- HgTbCsSe3 (space group Cmcm, #63): r²SCAN+rVV10 B_0 28 GPa
- Al2BeSeS3 (space group Pnma, #62): HSE06+D3 magnetization M 0.00 μB/atom
- Cd4Sr7As4Te5 (space group R-3m, #166): r²SCAN+rVV10 formation energy -1.40 eV per atom
- IrNiGe3 (space group Pnma, #62): DFT (r2SCAN) average volume per atom 15.8 Å³/atom
- Ti4SnGe6TcF32 (space group Cm, #8): r²SCAN+rVV10 ρ_calc 3.76 g/cm3, formation energy with respect to competing phases 71 meV atom⁻¹, crystal binding energy relative to isolated atoms 4.71 eV per atom
- Sc3Gd2Rb5O10 (space group P2/c, #13): r²SCAN+rVV10 (remark: the magnetic order is undecided) highest magnetic moment on any atom 6.85 μB, magnetization 0.00 T, FM stabilisation energy against the most favourable competing order -1 meV per magnetic atom
- Pd6Y7Ca2 (space group R3, #146): DFT (r2SCAN) shear modulus 14 GPa, Young's modulus E 40 GPa
- Th2RbP3 (space group P-3m1, #164), (0001) facet: r²SCAN+rVV10 VBM depth below vacuum 1.67 eV
- LiAs3O8 (space group P21/c, #14): hybrid DFT (HSE06) calculated smallest direct gap 3.11 eV, calculated E_gap with SO coupling 3.11 eV
- TaBi12O20 (space group I23, #197): r²SCAN+rVV10 shear modulus 33 GPa, Young's modulus E 83 GPa
- AlCsS3 (space group P21/c, #14): r²SCAN+rVV10 formation energy -1.23 eV per atom
- AuBa3O4 (space group I4/mmm, #139), (211) facet: r²SCAN+rVV10 (remark: may be polar) surface energy 0.92 J m-2
- Ta2TiSi2B4 (space group Immm, #71): DFT (r2SCAN) magnetization M 0.00 μB/atom
- Cu5Sb4Te5 (space group R3m, #160): DFT (r2SCAN) magnetization M 0.00 μB/atom
- Sm6Sr5Na5SbS15 (space group I-4m2, #119): r²SCAN+rVV10 ρ_calc 4.28 g/cm3, formation energy with respect to competing phases 57 meV atom⁻¹
- strontium cyanamide (space group P63/mmc, #194): DFT (r2SCAN) average volume per atom 17.2 Å³/atom [observed: SrCN2 (R-3m): volume = 17.12 Å³/atom (293 K, diffraction)]
- Ti12N (space group P-31m): DFT (r2SCAN) calculated bandgap energy 0.00 eV
- CaLa4O2N3 (space group R-3m): r²SCAN+rVV10 formation energy -2.25 eV per atom
- ZrAcO2N (space group Pnma, #62): DFT (r2SCAN) electronic part of the relative permittivity at the r²SCAN level 6.15
- Cs2NaGaF6 (space group Fm-3m): PBE0 average volume per atom 16.8 Å³/atom
- ZnCdHg2Se4 (space group I-42m, #121): hybrid DFT (HSE06) calculated smallest direct gap 0.73 eV, calculated E_gap with SO coupling 0.61 eV, ρ_calc 6.73 g/cm3, formation energy with respect to competing phases 8 meV atom⁻¹
- Co2TbP (space group Pnma, #62), (021) facet, without spin polarization: DFT (r2SCAN) work function Φ 3.36 eV
- BeZn2MgTe4 (space group I-4, #82): derived from a search for surface states (r²SCAN+rVV10) surface-to-bulk band gap ratio (semilocal DFT) 98 %
- CuSr2Li3Si2O8 (space group P2, #3): DFT (r2SCAN) magnetization M 0.00 μB/atom